First-principles data

| Crystal | Space group | Case | Method | Remark | Result | measured |
|---|---|---|---|---|---|---|
| CsK2LiCl4 | Cmmm | - | rev-vdW-DF2 | - | mean electron effective mass 0.44 m_e | - |
| ScPd2InGa2 | P-3m1 | - | LDA | - | density of states within about 0.2 eV of the Fermi level 0.504 states/eV per atom | - |
| NiAs-type ScTe | P63/mmc | -1% biaxial strain in the (11-20) plane | MACE-MPA-0 (machine-learned potential) | - | energy relative to the unstrained cell 1.895 meV/atom; mean in-plane stress, positive in tension -1.208 GPa | - |
| TiCuSiP | P4/nmm | - | PBEsol | - | bulk modulus 151 GPa | - |
| MnPtNi2 | P4/mmm | - | HSE06 | - | lowest optical phonon at the zone centre (negative if imaginary) 143.8 cm⁻¹ | - |
| Zn2SnGePAs3 | P1 | - | PBEsol | doubtful: the gap is so narrow that the bands may be inverted | hole mass (harmonic mean over directions) 0.065 m_e | - |
| tetragonal PbTiO3 | - | - | r2SCAN | - | lattice constant a 3.868 Å; density 7.722 g/cm³; mean distance to the nearest neighbour 1.995 Å; shortest distance from Pb to its first shell of neighbours 2.498 Å; longest distance from Pb to its first shell of neighbours 2.802 Å | a = 3.904, c = 4.152 Å (tetragonal perovskite, 300 K), density = 7.82 g/cm³ (macedonite, tetragonal, natural mineral) |
| Cs4TlBr5 | I4 | +0.5% biaxial strain in the (001) plane | LDA | - | energy relative to the unstrained cell 0.365 meV/atom; mean in-plane stress, positive in tension 0.286 GPa | - |
| PTaO4 | Amm2 | - | TASK | doubtful | hole mass (harmonic mean over directions) 1.681 m_e | - |
| Mg2PN3 | Cmc21 | -1% biaxial strain in the (100) plane | HSE06+BSE | - | binding energy of the lowest direct exciton 0.589 eV; refractive index at 589 nm with excitons 2.152 | - |
| Ti3Mo3Ge2Si | P-62m | +2% uniaxial strain along [0001] | PBEsol | without LO-TO splitting | highest zone-center phonon frequency 454 cm-1 | - |
| Ir5GaAl4 | P4/mmm | - | PBEsol | - | density of states within about 0.2 eV of the Fermi level 0.354 states/eV per atom; shear modulus (Hill average) 95.14 GPa; Young's modulus (Hill average) 252.8 GPa; elastic constant C11 329.3 GPa; elastic constant C12 211.0 GPa; elastic constant C13 195.1 GPa | - |
| CsMgBiBr6 | P312 | - | LAK | - | formation energy -1.54 eV/atom | - |
| SrCaNI | R3m | - | PBEsol | without LO-TO splitting | highest zone-center phonon frequency 367 cm-1 | - |
| Mg3ZnO2S2 | Pmm2 | - | mBEEF | - | volume 13.6 Å³/atom | - |
| SrRuP | P4/nmm | - | r2SCAN | - | volume 24.5 Å³/atom | - |